Simulation summary

Formula  Space group  Functional  Remark  Result  lab value
IrCa$_{2}$H$_{5}$  I4mm, tetragonal  hybrid DFT (HSE06)  -  calculated band gap 1.59 eV  -
Au$_{2}$Y  P6/mmm, hexagonal  DFT (r2SCAN)  -  bulk modulus 100 GPa  -
W$_{2}$ThYN$_{6}$  Imm2, orthorhombic  DFT (r2SCAN)  -  volume 12.2 Å³ per atom  -
Sn2IF3  Cmcm  DD-r²SCANH with spin-orbit coupling  -  excess of the least direct gap over the band gap by DD-r2SCANH 0.20 eV  -
gamma-zinc chloride  -  DFT (r2SCAN)  -  volume 25.0 Å³ per atom  ZnCl2 (P21/c): volume = 25.33 Å³/atom (diffraction)
Sr2AlAsO6  Fm-3m  DFT (r2SCAN)  -  density 5.77 g/cm³; energy above competing phases 115 meV/atom  -
AlCoSi$_{2}$  I-4m2, tetragonal  DFT (r2SCAN)  -  calculated band gap 0.00 eV  -
K2Li3MnS4  Ibam  DFT (r2SCAN)  -  largest atomic moment 3.41 μB; magnetisation 0.00 T; size of the spin polarisation at Fermi level 0.0 %; lead of parallel spins over the best other order -189 meV per magnetic atom  -
Sn$_{4}$OsLi  I4/mcm, tetragonal  DFT (r2SCAN)  -  density 8.98 g/cm³; energy above competing phases -10 meV/atom; cohesive energy 3.91 eV/atom; states at Fermi level 0.39 per eV per atom  -
GeNb$_{2}$O$_{7}$  C2/c, monoclinic  time-dependent LDA  -  main peak of electron energy loss by TDDFT 25.1 eV  -
RuNa$_{3}$O$_{4}$  C2/m, monoclinic  DFT (r2SCAN)  -  volume 11.7 Å³ per atom  -
CuAgCs$_{2}$F$_{6}$  P4$_{2}$/mnm, tetragonal  DFT (r2SCAN)  -  calculated least direct gap 0.49 eV  -
Bi5 Tb3 Ti1  Imm2, no. 44  r²SCAN+rVV10  -  energy of formation -0.58 eV per atom  -
KTa(AsO4)2  R-3  DFT (r2SCAN)  -  calculated least direct gap 4.09 eV  -
LuBiTa2O8  P2  hybrid DFT (HSE06)  -  calculated band gap 4.40 eV  -
SnMgNa$_{2}$S$_{4}$  I-4, tetragonal  r²SCAN+rVV10  -  volume 24.8 Å³ per atom  -
NiAs-type CoSb  P63/mmc  DFT (r2SCAN)  -  largest atomic moment 0.72 μB; magnetisation 0.00 T; size of the spin polarisation at Fermi level 0.0 %; lead of parallel spins over the best other order -14 meV per magnetic atom  -
CrCoI$_{4}$  Pc, monoclinic  r²SCAN+U+rVV10  the magnetic order is undecided  largest atomic moment 3.73 μB; magnetisation 0.06 T; lead of parallel spins over the best other order -10 meV per magnetic atom  -
N$_{3}$S$_{4}$Br$_{3}$  Cmcm, orthorhombic  r²SCAN+D4  -  net moment 0.00 μB per atom  -
HgLu$_{2}$F$_{8}$  C2/m, monoclinic  DFT (r2SCAN)  -  net moment 0.00 μB per atom  -
ZnMgS$_{2}$  Pna2$_{1}$, orthorhombic  DFT-PBE  -  volume 21.6 Å³ per atom  -
AcBiTe  Pnma  DFT (r2SCAN)  -  energy of formation -1.39 eV per atom  -
AgCs$_{2}$F$_{6}$  I4/mmm, tetragonal  r²SCAN+rVV10  -  volume 19.6 Å³ per atom  -
IrTh$_{2}$Cl$_{2}$  P-3m1, trigonal  HSE06+D3  -  calculated band gap 0.00 eV  -